First-principles data

With PBEsol, we obtain for Na2SnMoO6 in R-3 an electron effective mass m* of 0.78 mₑ. With PBEsol, we obtain for Fe2CoNi in P4/mmm a magnetic moment per atom of 1.8 μ_B/atom. With SevenNet-l3i5+D3(BJ) (machine-learned potential), we obtain for Ga8Se5S3 in Cm (-1.2% biaxial strain in the (100) plane) an average volume per atom of 23 Å^3/atom. With SevenNet-0 (machine-learned potential), we obtain for Ag2PtNi in P3m1 a lowest optical-branch frequency at the BZ center (negative for an imaginary mode) of 39.89 1/cm. Calculations on Ca2AsCl in P3m1 with LDA yield a second-order elastic constant C33 of 74.24 GPa, a second-order elastic constant C44 of 3.28 GPa and a VRH Poisson's ratio of 0.377. With PBEsol, we obtain for PbMg4P2Sb2 in P4/mmm a mean density of states in a window of roughly ±0.2 eV centred on EF of 0.600 states/eV per atom. Calculations on Ni4SrBaO8 in Pmmn with PBE+U yield a formation energy per atom of -1.6 eV/atom. With r2SCAN, we obtain for Al6Ti2Mo in C222 an average volume per atom of 16 Å^3/atom. With rigid-ion Morse (force field), we obtain for MgAl2O4 spinel in Fd-3m (-0.5% biaxial strain in the (001) plane) an average volume per atom of 9 Å^3/atom. In experiments on unstrained MgAl2O4 (Fd-3m), the volume is 9.45 Å³/atom (diffraction). Calculations on rock salt lanthanum mononitride in Fm-3m with PBE yield a bulk modulus of 122 GPa. Measurements on it find a bulk modulus of 135 GPa (rocksalt (B1), powder, 300 K, high-pressure XRD). With r2SCAN, we obtain for LiOH in P4/nmm (+2% biaxial strain in the (001) plane, other dimensions held) a harmonic average of the effective mass of holes over crystal directions of 1.891 mₑ. With PBE, we obtain for AuCu3-type In3Y a density of 7.151 g/cm3, an average distance from each atom to its closest neighbor of 3.289 Å, a lattice parameter a of 4.651 Å and an average distance from the In site to its 12 nearest neighbors of 3.289 Å. When it is measured, a = 4.6 Å (diffraction). Calculations on Bi2LaO4Cl in P4/mmm (+1.5% shear strain between [110] and [001]) with PET-OMat-S (machine-learned potential) yield a total energy per atom referenced to zero strain of 0.062 meV atom⁻¹ and a shear stress of 0.071 GPa. Calculations on wurtzite SiGe in P6_3mc with PBE yield an average volume per atom of 22 Å^3/atom. With PBE+D3(BJ), we obtain for LiVNBr in P-6m2 a formation energy per atom of -0.7 eV/atom. With LDA, we obtain for Zn2AsBr in R3m (+2.25% uniaxial strain along [11-20]) a lowest optical-branch frequency at the BZ center (negative for an imaginary mode) of 39.34 1/cm. With GFN1-xTB (tight binding), we obtain for SnSi3C2Ge2 in Pm a mean density of states in a window of roughly ±0.2 eV centred on EF of 0.260 states/eV per atom. With GLLB-SC, we obtain for PbSnO3 in Amm2 (-3.6% biaxial strain in the (001) plane, other dimensions held) an electron effective mass m* of 0.35 mₑ. With LDA, we obtain for anatase titania (+2.4% uniaxial strain along [001], other dimensions held) a calculated Eg^dir of 2.392 eV. In the lab, unstrained TiO2 (anatase, I41/amd) shows a smallest direct gap of 3.98 eV (experiment quoted from earlier work). Calculations on NbBiBr8 in C2/m with PBE+D3(BJ) yield a lowest optical-branch frequency at the BZ center (negative for an imaginary mode) of 32.04 1/cm. With SevenNet-l3i5 (machine-learned potential), we obtain for CdHgSr4Ge2 in R-3m (-2% biaxial strain in the (11-20) plane) an average volume per atom of 30 Å^3/atom. Calculations on EuMg2Bi2 in P-3m1 with LDA yield a mean density of states in a window of roughly ±0.2 eV centred on EF of 0.664 states/eV per atom, an electron spin polarization in an energy window around EF of 97.07 % and a maximum local spin moment of 6.824 μB. With PBE+U, we obtain for Mn4InLiO10 in Pm a calculated Eg sampled on the k-grid (possibly larger than the full-zone gap, set to 0 when less than 0.1 eV) of 0.17 eV. Calculations on CaFCl in P4/nmm (+0.75% biaxial strain in the (001) plane) with optB88-vdW (remark: doubtful) yield a harmonic average of the effective mass of holes over crystal directions of 1.579 mₑ. With PBEsol, we obtain for Mo3TiC4 in C2/m (+0.5% biaxial strain in the (001) plane) a lattice parameter a of 10.23 Å, a b lattice parameter of 3.049 Å, a lattice constant c of 5.268 Å, a density of 7.883 g/cm3, an average distance from each atom to its closest neighbor of 2.139 Å and a shortest Mo–neighbor distance in the first coordination shell of 2.122 Å. With PBE, we obtain for BiLi2AsF12 in P-1 a static dielectric constant ε0 of 7. Calculations on full-Heusler SnCo2Ti with PET-OMat-S (machine-learned potential) yield a bulk modulus of 156 GPa. With PBE+D3(BJ), we obtain for Ag4Li2S3 in P-3m1 (remark: doubtful) a mean density of states in a window of roughly ±0.2 eV centred on EF of 0.105 states/eV per atom. Calculations on Y3AlO6 in R3 (+1.6% biaxial strain in the (0001) plane) with HSE06@PBE yield a calculated Eg^dir of 6.109 eV. With PET-OMat-S (machine-learned potential), we obtain for Si4Ge3C in P-43m (+3% biaxial strain in the (111) plane) a total energy per atom referenced to zero strain of 19.92 meV atom⁻¹ and a mean in-plane stress σ∥ (positive = tensile) of 5.618 GPa. With PBE+D3(BJ), we obtain for HfSnPtSe6 in P3m1 (-1% uniaxial strain along [1-100]) a total energy per atom referenced to zero strain of 0.799 meV atom⁻¹ and a uniaxial stress σ (positive in tension) of -1.078 GPa. Calculations on NbN in Fm-3m with LDA yield an average volume per atom of 10 Å^3/atom. When it is measured, the volume is 10.47 Å³/atom (diffraction).